According to r2SCAN+U, GdV2O4 (space group Fddd) has a magnetic moment of 0.00 μ_B/atom.
At the DFT-r2SCAN level, corundum-type Lu2S3 shows a calculated band gap Eg of 2.86 eV. In experiments on it, the band gap is 3.18 eV (corundum).
According to DFT-HSE06, CuGaSnS4 (space group I-4) has a calculated minimum vertical gap between the valence and conduction bands of 2.21 eV, a calculated band gap with SOC of 2.21 eV, a density ρ of 4.04 g/cm^3 and an energy above the convex hull of competing phases of 28 meV per atom.
At the r2SCAN+rVV10 level, Cd4TeS3 (space group Pmn21) shows an enthalpy of formation of -0.70 eV atom⁻¹.
At the rev-vdW-DF2 level, NbMoTe4 (space group P-6m2) shows a density ρ of 7.50 g/cm^3, an energy above the convex hull of competing phases of 27 meV per atom and an electronic density of states at the Fermi level N(EF) of 0.55 per eV per atom.
At the DFT-r2SCAN level, Gd5Y3O12 (space group C2) shows a density ρ of 6.69 g/cm^3, an energy above the convex hull of competing phases of 1 meV per atom and a crystal binding energy relative to isolated atoms of 7.10 eV atom⁻¹.
At the DFT-r2SCAN level, PrCrB4 (space group Pbam) shows a density ρ of 6.09 g/cm^3, an energy above the convex hull of competing phases of -3 meV per atom and an electronic density of states at the Fermi level N(EF) of 0.06 per eV per atom.
At the DFT-r2SCAN level, Zn4OTe3 (space group P-43m) shows an enthalpy of formation of -0.62 eV atom⁻¹.
At the r2SCAN+rVV10, from the Fermi surface level, CaInP (space group P4/nmm) shows a ⟨ħω_p⟩ of 3.58 eV.
According to DFT-r2SCAN, Zr6BI12 (space group R-3) has a TD-DFT optical penetration depth δp at λ = 30.4 nm of 30.5 nm, a TD-DFT optical penetration depth δp at λ = 58.4 nm of 27.9 nm, a 30.4 nm reflectivity calculated with time-dependent DFT of 0.42 %, a 58.4 nm reflectivity calculated with time-dependent DFT of 4.8 % and an attenuation length at λ = 30.4 nm normalized to its value at λ = 58.4 nm of 1.09.
According to DFT-r2SCAN, DyPaO4 (space group I41/amd) has a shear modulus G of 90 GPa and an elastic modulus (E) of 238 GPa.
At the DFT-r2SCAN level, the (100) surface of Sc3TlB (space group Pm-3m) shows an E_surf of 1.22 J/m^2.
According to r2SCAN+rVV10, geikielite (MgTiO3) has a largest principal value of the r2SCAN BTE lattice thermal conductivity tensor at room temperature of 13.37 W/(m·K).
At the HISS level, chalcopyrite AgAlSe2 (space group I-42d) shows a calculated HISS band gap of 2.79 eV and a calculated Eg^dir − Eg (HISS) of 0.00 eV. Experiment gives AgAlSe2 (I-42d) a band gap of 2.55 eV.
At the r2SCAN+rVV10 level, NdScTe3 (space group Cmcm) shows a density ρ of 6.25 g/cm^3 and an energy above the convex hull of competing phases of -6 meV per atom.
According to Boltzmann equation in the hybrid HSE06, wurtzite GaN (space group P6_3mc) (temperature: 300) has an average κL at room temperature (HSE06, BTE) of 235.04 W/(m·K), a HSE06-BTE phonon thermal conductivity at room temperature, minimised over all directions of 231.75 W/(m·K), a κL,max/κL,min at room temperature (HSE06, BTE) of 1.02, a mode-averaged relative phonon linewidth ⟨Γ/ω⟩ (HSE06 + BTE, 300 K) of 0.20 % and a κC/(κP + κC) at room temperature (phonon BTE, HSE06) of 0.00 %. Measurements on GaN (P63mc) find a thermal conductivity of 2.25 W/(cm K) (wurtzite, 300 K).
According to DFT-r2SCAN, VP2 (space group C2/m) has a magnetic moment of 0.00 μ_B/atom.
According to r2SCAN+rVV10, Ga8BiAs7 (space group F-43m) has a mean atomic volume of 23.5 Å3/atom.
At the DFT-r2SCAN level, a Pd2InAl(110) slab (space group P4/mmm) shows an E_surf of 1.13 J/m^2.
According to DFT-r2SCAN, hcp Sc (space group P6_3/mmc) has a shear modulus G of 37 GPa and an elastic modulus (E) of 92 GPa. When it is measured, the shear modulus is 29.1 GPa (CRC handbook value) and the Young's modulus is 75.5 GPa (hcp).
According to BSE on r2SCAN, ZnSb2F8 (space group C2/m) has a F K-edge linear dichroism of 2.23 Mb and an E_CBM − E_peak for the first F K-edge XANES peak (BSE) of 1.4 eV.
At the DFT-r2SCAN level, Ag2InF6 (space group P4_2/mnm) shows a mean atomic volume of 15.1 Å3/atom.
At the G0W0 with spin-orbit coupling level, LiSrSb (space group Pnma) shows a calculated band gap Eg of 1.51 eV.
According to DFT-r2SCAN, Co3Ge (space group P6_3/mmc) has a mean atomic volume of 11.3 Å3/atom.